Ba3CaW2O6F8 (P1)
functional: DFT (r2SCAN)
cell volume per atom: 15 A^3/atom

Cs2TeO2F4 (I4/mmm)
functional: WC
calculated energy gap: 3.4 eV

BaLuP2O8 (P-3m1), ε_biax = -2% in the (0001) plane
functional: DFT (r2SCAN)
DOS near EF (about ±0.4 eV): 0.755 states/eV per atom
energy relative to the unstrained structure: 6.044 meV atom⁻¹
average in-plane stress (tensile positive): -3.180 GPa

UCoGa5 (P4/mmm), +3% uniaxial strain along [001], other dimensions held
functional: DFT (PBEsol)
lowest zone-center optical phonon frequency (negative if imaginary): 103.8 1/cm

Hf5Pd2 (I4/mmm)
functional: mBEEF
DOS near EF (about ±0.2 eV): 1.131 states/eV per atom

C5FeS5 (C2/c), at 6 GPa
functional: HSE12
electron effective mass m*: 2.99 mₑ

ilmenite-type CdTiO3, pressure: 6 GPa
functional: GW (G0W0@PBE)
calculated energy gap: 4.5 eV
observed: CdTiO3 (R-3): band gap = 4.0 eV (film, 151.04 nm, UV-Vis transmission)

RhCo6Pt (P-6m2)
functional: DFT (r2SCAN)
lattice parameter a: 5.167 Å
c lattice constant: 4.088 Å
crystal density: 11.45 g cm⁻³
mean nearest-neighbour distance: 2.489 Å

Nb2Co4Pt3 (P-3m1)
functional: DFT-LDA
remark: doubtful
MAE (positive for easy axis): -0.315 meV atom⁻¹
MAE density (easy axis if positive): -3.872 MJ/m³
local orbital moment on the most magnetic species: 0.007 μ_B

In4SnC2Te (P-6m2)
functional: DFT (PBEsol)
DOS near EF (about ±0.2 eV): 0.336 states/eV per atom

TiTa4Re5 (P4/mmm)
functional: r2SCAN-L
DOS near EF (about ±0.2 eV): 0.477 states/eV per atom

SeO2 (Pmc21), ε_biax = +1.5% in the (100) plane
functional: PBE0
calculated direct band gap: 6.270 eV
median optical transition energy: 9.540 eV